[DFT-LDA] tetragonal Bi2O2Se (space group No. 139): heat of formation = -1.17 eV per atom [measured: formation enthalpy -437.7 kJ/mol, or -0.9072 eV/atom (298 K, temperature dependence of measured decomposition pressure)]
[optB86b-vdW] monoclinic CuAlI4 (space group No. 12) (remark: doubtful: it includes the strain energy of another functional's geometry): heat of formation = -0.74 eV per atom
[PET-OMAD-S (machine-learned potential)] Janus PtSSe (space group No. 156), sheet, 1 layer (remark: doubtful: it includes the strain energy of another functional's geometry): heat of formation = -0.38 eV per atom
[GGA-PBEsol] orthorhombic Cd2Hg2Zn4P4BrCl3 (space group No. 42): heat of formation = -0.41 eV per atom
[r2SCAN meta-GGA] rhombohedral NaLiTaNbO6 (space group No. 146) (remark: doubtful: it includes the strain energy of another functional's geometry): heat of formation = -2.83 eV per atom
[GGA-PBEsol] triclinic In5GaAs2P4 (space group No. 1): heat of formation = -0.22 eV per atom
[GGA-PBE] Y2Hf2Zr3Ti (space group Fmm2): heat of formation = 0.11 eV per atom
[GGA-PBEsol] RuIrNiSi6 (space group Imm2): heat of formation = -0.47 eV per atom
[MACE-MPA-0 (machine-learned potential)] orthorhombic FeNiB2 (space group No. 38): heat of formation = -0.27 eV per atom
[DFT-LDA] 1T-CrTe2 (space group No. 164) (remark: doubtful: it includes the strain energy of another functional's geometry): heat of formation = -0.04 eV per atom
[RPBE] orthorhombic Ni2CuSn (space group No. 40) (remark: doubtful: it includes the strain energy of another functional's geometry): heat of formation = -0.03 eV per atom
[LDA+SOC] LaRhGe3 (space group I4mm) (remark: doubtful: it includes the strain energy of another functional's geometry): heat of formation = -0.81 eV per atom